crystal  symmetry  theory  volume [Å³ per atom]  experiment
tetragonal Ag2HgGeTe4  I-4  r2SCAN+rVV10  31.7  -
Ga2SiS  P-4m2  r2SCAN+rVV10  21.4  -
trigonal Sb2S  P-3m1  r2SCAN+D4  27.6  -
triclinic silver chromium oxide (AgCrO4)  P-1  r2SCANh  14.1  -
orthorhombic niobium molybdenum boride (NbMoB3)  Cmcm  r²SCAN  9.7  -
GeSb2O5  Cmc21  HSE06  14.8  -
rhombohedral Sr6CdZr(BO3)6  R-3  r²SCAN  12.6  -
tetragonal ruthenium tantalum germanide (Ru2TaGe)  I4/mmm  r²SCAN  14.7  -
tetragonal ordered Sn0.25Ge0.75  P-4m2  r²SCAN  25.8  -
scheelite-type NaTcO4  I41/a  r²SCAN  13.6  -
Hg3AsF6  P-31m  r2SCAN+rVV10  15.9  -
monoclinic Ba2Bi2O2Te3  C2/m  r2SCANh  30.7  -
monoclinic intermetallic La5Hg2  C2/c  r²SCAN  32.6  -
Pr2MgFeO6  C2/m  r²SCAN  11.8  -
glaserite-type Tl2MoO4  -  r2SCAN+rVV10  19.0  volume 19.68 Å³/atom (350 K, diffraction)
TlAc3O6  Cmc21  r2SCAN+rVV10  18.2  -
orthorhombic strontium lanthanum oxide (Sr2LaO3)  Immm  r²SCAN  17.1  -
orthorhombic strontium niobium oxide (SrNbO3)  Pnma  r²SCAN  13.1  volume 13.07 Å³/atom (diffraction)
orthorhombic FeSiB  Cmcm  r²SCAN  10.0  -
tetragonal yttrium thorium nitride (Y4ThN5)  I4/mmm  r²SCAN  15.3  -
orthorhombic potassium copper zirconium sulfide (KCuZrS3)  Cmcm  r²SCAN  21.6  -
Pr6Ni2N  C2/m  r²SCAN  26.4  -
monoclinic calcium gallium nitride (Ca3Ga2N4)  C2/c  r²SCAN  13.7  -
RbCu5S3  Pmma  r²SCAN  18.0  -